PBEsol run on B2 NiMn (space group Pm-3m, #221), hafnium-for-nickel substitution, site fraction 1/16 finished: substitution energy = 0.5 eV
N12 run on trigonal titanium tantalum aluminum carbide Ti5TaAl2C4 (space group P-3m1, #164), neutral titanium monovacancy (site 1 of 3), periodic cell with 48 atoms finished: density of states within about 0.4 eV of the Fermi level = 0.408 states/eV per atom
PET-OMat-S (machine-learned potential) run on B2 nickel monoaluminide (space group Pm-3m, #221), beryllium-for-nickel substitution, site fraction 1/16 finished: substitution energy = 1.3 eV
optB88-vdW run on Pd2AgZn (space group Fm-3m), Pt substituting for Pd, 1 in 16 (remark: doubtful: it includes the strain energy of another functional's geometry) finished: substitution energy = 0.2 eV
MS1 run on Au13Ag3 (space group Amm2), Cu substituting for Ag (next to 2 Ag and 10 Au), 1 in 6 (remark: doubtful) finished: density of states within about 0.4 eV of the Fermi level = 0.277 states/eV per atom
GAM run on tetragonal lanthanum manganese aluminum carbide LaMn2Al2C (space group P4/mmm, #123) finished: density of states within about 0.4 eV of the Fermi level = 0.679 states/eV per atom, spin polarisation near the Fermi level = 12.40 %, largest spin moment on one atom = 2.538 μB
HISS run on tetragonal Ta3Nb4Rh intermetallic (space group P4/mmm, #123), (110) surface plane, 9.2 Å thick film finished: calculated band gap = 0.0 eV
MACE-MPA-0 (machine-learned potential) run on trigonal HfPdNiAl intermetallic (space group P-3m1, #164) finished: shear modulus (Hill average) = 59.00 GPa, Young's modulus (Hill average) = 157.3 GPa, elastic constant C11 = 237.2 GPa, elastic constant C12 = 112.6 GPa, elastic constant C13 = 107.2 GPa, elastic constant C33 = 288.3 GPa
HSE06 run on triclinic zirconium titanium nitride Zr4Ti3N7 (space group P-1, #2), molybdenum-for-titanium substitution (site 2 of 2), site fraction 1/6 finished: density of states within about 0.4 eV of the Fermi level = 0.277 states/eV per atom
PET-OMat-S (machine-learned potential) run on Co5NiCu10 (space group Amm2) finished: bulk modulus = 160 GPa
r2SCAN run on trigonal SrAu2Ga2Sn intermetallic (space group P-3m1, #164), (11-20) surface plane, 9.0 Å thick film finished: surface energy = 0.6 J/m2
HSE06 run on monoclinic Sc5GeSe5(100) (space group C2/m, #12), 17.1 Å thick film finished: calculated band gap = 0.0 eV
r2SCAN run on Hf2VPd2Ni2As4 (space group Pm), Zn substituting for Pd (10-fold site), 1 in 6 finished: substitution energy = 1.1 eV
LDA run on cubic TiCu2Ga intermetallic (space group Fm-3m, #225), zinc-for-copper substitution, site fraction 1/16 finished: density of states within about 0.4 eV of the Fermi level = 0.471 states/eV per atom
HSE06 run on tetragonal ordered Ga0.4Al0.6Sb (space group I-4m2, #119), neutral gallium monovacancy, periodic cell with 30 atoms finished: calculated widest gap near the Fermi level = 1.069 eV, calculated gap between filled and empty levels = 0.000 eV
MVS run on Li2O (space group Fm-3m), Cd substituting for Li, 6.25% Cd finished: calculated widest gap near the Fermi level = 3.601 eV, calculated gap between filled and empty levels = 0.000 eV; vs measured: undoped Li2O (Fm-3m): band gap 8.0 eV